According to PBEsol, Li2Se3Ti (Imm2) has a calculated smallest direct gap of 1.780 eV.
According to optB88-vdW, Br3Te (Cm) (under 2 GPa) has a calculated smallest direct gap of 1.666 eV.
According to HISS, Hg4MgS4Se (R3m) has a calculated smallest direct gap of 1.195 eV.
According to GW (G0W0@r2SCAN), GaInN4Sc2 (C2/m) has a calculated smallest direct gap of 2.980 eV.
According to LDA, HfS4Zr (P2/m) (-1% strain applied along the [010] axis) has a calculated smallest direct gap of 0.832 eV.
At the r2SCAN level, TlAlPAs (Cm) (on the lattice of InAlPAs) shows a calculated smallest direct gap of 0.722 eV.
At the LAK level, Be3Se4Zn (P-43m) (under 10 GPa) shows a calculated smallest direct gap of 3.354 eV.
At the PBE0 level, GeHfO8Sn2 (C2/m) shows a calculated smallest direct gap of 4.524 eV.
According to GW (G0W0@LDA), CsH2I (Pmmn) (biaxially strained by +0.8% in the (001) plane) has a calculated smallest direct gap of 6.591 eV.
According to HSE06+D3(BJ), STeW (P-6m2) has a calculated smallest direct gap of 0.533 eV.
At the DD-RSH-CAM level, BaO4Pb3 (I4mm) shows a calculated smallest direct gap of 3.906 eV.
At the HISS+SOC level, CdHgMg2Te4 (I-4) shows a calculated smallest direct gap of 2.019 eV, a harmonic average of the effective mass of holes over crystal directions of 0.273 m₀, an isotropic shear modulus μ (Hill approximation) of 15.05 GPa, an E_Hill of 40.23 GPa, a second-order elastic constant C11 of 53.06 GPa and a second-order elastic constant C12 of 34.65 GPa.
According to LDA, O8Sc4Sn (C2/m) has a calculated smallest direct gap of 3.375 eV.
According to HSE06, FLaSe (R-3m) (constrained to the LaSF lattice) has a calculated smallest direct gap of 3.593 eV. Measurements on unstrained FLaSe (P4/nmm) find a band gap of 2.2 eV.
According to LDA, BeNaP (P63/mmc) has a calculated smallest direct gap of 1.802 eV.
According to WC, orthorhombic tridymite (O2Si) (C2221) has a calculated smallest direct gap of 5.768 eV. Measurements on O2Si (P42/mnm) find an optical gap of 8.75 eV (single crystal, 290 K, optical absorption threshold).
At the HSE06 level, Ge2S3Se (Pm) (biaxially strained by +1% in the (100) plane) shows a calculated smallest direct gap of 1.094 eV.
At the r2SCAN0 level, AlGa4Sb5 (Imm2) shows a calculated smallest direct gap of 1.929 eV. Measurements on Al0.2Ga0.8Sb (alloy, F-43m) find a band gap of 0.94 eV (300 K, cast ingot, p-type 8.6e17 to 2.8e18 cm-3, optical).
At the HSE06 level, HgPb3Te4 (C2/m) shows a calculated smallest direct gap of 0.809 eV.
According to DD-r2SCANH+SOC, Ga3AlAs4 (P-4m2) has a calculated smallest direct gap of 1.659 eV. In experiments on Ga0.75Al0.25As (alloy, F-43m), the band gap is 1.81 eV (film, 300 K, direct, reflectivity).
According to TPSSh, H4La4S2SeTe (C2/m) ((001) biaxial strain, ε∥ = +2.4%, ε⊥ = 0) has a calculated smallest direct gap of 2.720 eV.
At the r2SCAN+rVV10 level, C2H2O4 (P21/c) (at 1 GPa) shows a calculated smallest direct gap of 3.854 eV.
At the LDA level, AgAlCd2Te4 (I-42m) (under 1.5 GPa) shows a calculated smallest direct gap of 0.764 eV.
At the CAM-B3LYP level, InVO4 (I41/a) shows a calculated smallest direct gap of 6.540 eV.